DFT results

[HSE06@PBE] SnSiO4 in Cmmm, (010) surface, 9.6 Å film: ionization potential = 8.26 eV
[GGA-PBE] pyrite-type palladium diantimonide, (001) slab, 6.5 Å thick film: calculated band gap = 0.00 eV [measured: bulk PdSb2 (Pa-3): band gap = 0 eV (a metal, no gap)]
[GGA-PBEsol] fcc copper, (111) slab, 8.2 Å thick film: calculated band gap = 0.00 eV [measured: bulk Cu (Fm-3m): band gap = 0 eV (a metal, no gap)]
[GGA-PBE] AgLi₂F₆ in P4₂/mnm, (100) slab, 7.1 Å thick film: density of states within about 0.2 eV of the Fermi level = 0.435 states/eV per atom
[LDA+U] theophrastite (H₂NiO₂), two-dimensional crystal, 3L: ionization potential = 3.39 eV
[GGA-PBEsol] AlNi₂Ti₂Sb in R3m, Ni_Ti× (site 2 of 2), 24-atom host supercell (remark: doubtful: the moment doesn't fit the electron count, so bands are partly filled on this k-mesh): net spin moment of the cell = 1.753 μB, largest spin moment on one atom = 0.520 μB
[PBE+D4] Hg2SSe in P3m1, (11-20) surface, 8.7 Å film: ionization potential = 5.63 eV
[GGA-PBE] ordered Mg₀.₂Zn₀.₈Te in Cm, Br_Te (site 5 of 5), 1 out of 15: calculated widest gap near the Fermi level = 1.117 eV, calculated gap between filled and empty levels = 0.000 eV
[HSE06@PBE] 2H-tungsten disulphide in P6₃/mmc, two-dimensional crystal, 3L: ionization potential = 5.42 eV [measured: WS2 (R3m): ionisation energy = 5.74 eV (film, 1 layer)]
[SevenNet-l3i5 (machine-learned potential)] NiCo₂Si₆ in Immm, (110) slab, 6.1 Å thick film: surface energy = 1.40 J/m²
[PET-OMAD-S (machine-learned potential)] Cu₃AgAs₄S₄ in Pm, Vac_As× (site 2 of 4), 24-atom cell, μ_i = μ_i(pure element): defect formation energy = 1.28 eV
[HSE06@PBE] tetragonal sodium tantalum oxide in P4/mbm: calculated band gap = 4.06 eV [measured: NaTaO3 (Pnma): band gap = 3.91 eV]
[SevenNet-l3i5 (machine-learned potential)] AlScLa₂O₆ in R3̄, (112̄0) slab, 8.4 Å thick film: surface energy = 0.99 J/m²
[PET-MAD-S 1.6 (machine-learned potential)] Hf₂Te₂HF₃ in Fmmm: volume = 23.4 Å³ per atom
[r2SCAN+rVV10] CuCrBr4 in P2/m, sheet, 1 layer: energy of formation = -0.91 eV per atom
[PBE+D3(BJ)] PtHfS₄ in P2/m, two-dimensional crystal, 3L (remark: doubtful: the cells may differ in a second way, such as a distortion that only some of them made, so their differences needn't come from the stated change): electron affinity = 5.18 eV
[PET-MAD-S 1.6 (machine-learned potential)] ordered Ta₀.₅Nb₀.₅Al₃ in C2/m, Vac_Al× (next to 8 Al, 2 Nb and 2 Ta), 24-atom cell, μ_i = μ_i(pure element): defect formation energy = 2.00 eV
[optB88-vdW] VScSi₂ in Pmn2₁, (100) slab, 5.4 Å thick film: work function = 4.07 eV
[GGA-PBE] InGa2AlO6 in Cm, neutral O vacancy (next to 1 Ga), 30-atom cell, from the pure elements: defect formation energy = 3.57 eV
[r²SCAN] ordered Zr₀.₅Hf₀.₅Si in P2₁/m, (010) slab, 7.5 Å thick film: density of states within about 0.2 eV of the Fermi level = 0.406 states/eV per atom
[PET-MAD-S 1.6 (machine-learned potential)] NbTiZrN₃ in Imm2: volume = 10.8 Å³ per atom
[mBJ] MgCd2Se3 in P3m1, As substituting for Se (site 2 of 6), 1 in 18 (remark: doubtful): net spin moment of the cell = 1 μB, largest spin moment on one atom = 0.307 μB
[r2SCAN+D3(BJ)] ordered PtSe₀.₂₅S₁.₇₅ in P3m1: hole mass (harmonic mean over directions) = 0.962 m_e
[LDA] RbGaF4, (100) film, about 7 Å thick (on the ordered crystal's own axes), with H for the outermost F (remark: doubtful): height between the outermost atoms = 7.056 Å, distance from a replaced site to the nearest atom of the rest of the film = 1.526 Å
[GGA-PBE] NiCrTe₂ in P3̄m1, (112̄0) slab, 8.0 Å thick film: work function = 4.58 eV
[GGA-PBEsol] MgAl5, (010) film, about 7 Å thick ({110} on the underlying cubic axes), with In for the outermost Al: mean distance to the nearest neighbour = 2.835 Å, height between the outermost atoms = 6.526 Å, distance from a replaced site to the nearest atom of the rest of the film = 2.785 Å
[GGA-PBEsol] TiO2 in P6422: lattice constant a = 5.713 Å, lattice constant c = 6.275 Å
[PBE0@PBE] 2H-tin(IV) sulfide, two-dimensional crystal, number of layers: 1: calculated smallest direct gap = 3.260 eV [measured: bulk SnS2 (CdI2 type, P-3m1): smallest direct gap = 2.88 eV (single crystal, forbidden direct transitions, optical absorption)]
[GGA-PBE] In2GaSb3 in I-4m2: energy of formation = -0.12 eV per atom
[GGA-PBE] SnTiSr₂O₆ in I4/m, (100) slab, 11.3 Å thick film: electron affinity = 3.50 eV
[GGA-PBEsol] ZnFeNa₂As₂ in P4̄m2, Vac_Fe×, 24-atom cell, μ_i = μ_i(pure element) (remark: not the ground state): defect formation energy = -0.24 eV
[GGA-PBEsol] MoTiCN in P3m1, F_C (site 2 of 2), 1 out of 8: density of states within about 0.4 eV of the Fermi level = 0.482 states/eV per atom